Calculated properties

1. STl in P-62m, No. 189: DFT-HSE06 calculated band gap 1.72 eV; vs experimental value: STl (I4/mcm): band gap 1.1 eV (single crystal)